| crystal | space group | system | method | remark | result | lab value |
|---|---|---|---|---|---|---|
| GdFeO3-type lanthanum titanium trioxide | - | - | hybrid DFT (HSE06) | doubtful: it includes the strain energy of another functional's geometry | enthalpy of formation -3.30 eV per atom | - |
| Sn3O4 | P21/c | Mo substituting for Sn (3-fold site), 1 in 12 | hybrid DFT (HSE06) | doubtful: the moment doesn't fit the electron count, so bands are partly filled on this k-mesh | calculated largest spacing between adjacent energy levels near the Fermi level 0.546 eV; calculated gap between the highest occupied and lowest unoccupied levels 0.000 eV; cell spin magnetic moment 2.25 μ_B; maximum spin magnetic moment on a single atom 1.483 μ_B | Sn3O4 (P21/c): band gap = 2.46 eV (powder, nanostructure, UV-vis diffuse reflectance) |
| Ti3Mo2Ni | P4/mmm | - | r²SCAN-L | - | density of states within about 0.4 eV of the Fermi energy 1.114 states/eV per atom | - |
| monoclinic VNi<sub>2</sub>Te<sub>3</sub> | #11 | neutral vacancy on the Ni sublattice (v<sub>Ni</sub>) (8-fold site), simulation box of 24 atoms | r²SCAN+D3(BJ) | - | density of states within about 0.4 eV of the Fermi energy 0.635 states/eV per atom | - |